Calculated properties

formula  symmetry  case  method  calculated E$_{gap}$ [eV]  measured
(11$\bar{2}$0) WZ AlAs surface  -  10.1 Å film  HSE06 hybrid DFT  2.23  bulk AlAs (cubic, F-43m): band gap = 2.16 eV (indirect)
(0001) ilmenite SnMgO$_{3}$ surface  -  4.7 Å film  PBE+D3(BJ)  3.13  SnMgO3 (phase not stated): optical gap = 3.38 eV (film, direct allowed, spray-deposited from 1:1 Mg:Sn solution, annealed at 500 C, Tauc plot)
Pt2NiTe3  -  (100) film, about 8 Å thick (on the ordered crystal's own axes)  WC  0.00  -
(100) SiHfO$_{4}$ surface  P4/nbm  7.5 Å film  HSE06@PBE  5.96  bulk SiHfO4 (amorphous): band gap = 6.0 eV
Co2Cu  P-3m1  (10-10) surface, 10.7 Å film  DFT (PBE)  0.00  -
(11$\bar{2}$0) Al$_{2}$Ga$_{3}$P$_{5}$ surface  R3m  3.9 Å film  HSE06+D3(BJ)  2.79  -
(010) orthorhombic ZnGeN$_{2}$ surface  Pna2$_{1}$  16.2 Å film  HSE06@PBE  2.84  bulk ZnGeN2 (beta-NaFeO2-type orthorhombic, Pna21): band gap = 3.4 eV (powder, UV-vis diffuse reflectance)
BaCa2Sb2  P-3m1  (11-20) surface, 7.6 Å film  DFT (PBEsol)  0.95  -